Calculated properties

| Compound | Space group | System | lab value | Method | Remark | Result |
|---|---|---|---|---|---|---|
| CdSnAsSb | I212121 | - | - | BEEF-vdW | doubtful: it includes the strain energy of another functional's geometry | E_f 0.0 eV per atom |
| L12 Ni₃Co | Pm3̄m | - | Ni3Co (alloy, Fm-3m): saturation moment per atom = 0.9625 μB (magnetic induction) | r2SCAN+SOC | - | net magnetization 1.0 Bohr magnetons per atom |
| MgY2Te4 | R-3m | - | - | HSE06+D3 | - | calculated energy gap 1.8 eV |
| NiCuAl₂ | I4̄m2 | - | - | rVV10 | - | density of states N(E) averaged over approximately E_F ± 0.2 eV 0.331 states/eV per atom; Fermi velocity averaged over the Fermi surface 6.914 10⁵ m/s |
| SnPbTi₂O₆ | I4mm | - | - | HSE06 hybrid DFT | doubtful: it includes the strain energy of another functional's geometry | ΔH_mix relative to PbTiO₃ (P4mm) and SnTiO₃ (P4mm) -4.822 meV per atom |
| ordered PbSe₀.₇₅Te₀.₂₅ | R3̄m | - | - | r2SCAN+rVV10 | - | average volume per atom 30 Å^3/atom |
| InBNP | R3m | - | - | PET-OMAD-S (machine-learned potential) | - | average volume per atom 14 Å^3/atom |
| Cd₃In₃P₃Se₂S | Cm | at 0.5 gigapascals | - | SevenNet-l3i5 (machine-learned potential) | - | average volume per atom 27 Å^3/atom |
| LaAuO₃ | R3̄c | - | LaAuO3 (Pbcm): volume = 15.02 Å³/atom (diffraction) | GGA-PBEsol | - | average volume per atom 14 Å^3/atom |
| CaYS₂ | P4/mmm | - | - | r2SCAN meta-GGA | - | calculated density 3.675 g/cm³; average distance from each atom to its closest neighbor 2.793 Å; lattice constant a 3.953 Å; lattice constant c 5.585 Å; mean distance d_avg of the 6 nearest atoms from the Y site 2.794 Å |
| YTaN₂ | P6₃/mmc | using the ScTaN₂ cell parameters | - | GGA-PBEsol | doubtful | room-temperature resistivity 20 μΩ cm |
| Li₂SnF₆ | P3̄1m | - | - | DD-r2SCANH | - | calculated energy gap 11.6 eV |
| ordered Cd₀.₂₅Hg₀.₅Mg₀.₂₅Te | I4̄ | - | - | r2SCAN meta-GGA | without LO-TO splitting | maximum zone-center phonon frequency (no LO-TO splitting) 246 cm-1 |
| GaB₃As₂BiSb | Cm | - | - | GGA-PBEsol | - | calculated energy gap 0.0 eV |
| high-temperature hexagonal BaAl₂O₄ | - | under uniaxial strain of +0.75% in the [11̄00] direction | - | GGA-PBEsol | without LO-TO splitting | maximum zone-center phonon frequency (no LO-TO splitting) 959 cm-1 |
| ordered W₀.₂₅Mo₀.₇₅Se₂ | P6̄m2 | under uniaxial strain of +1.5% in the [112̄0] direction | - | rVV10 | - | average volume per atom 22 Å^3/atom |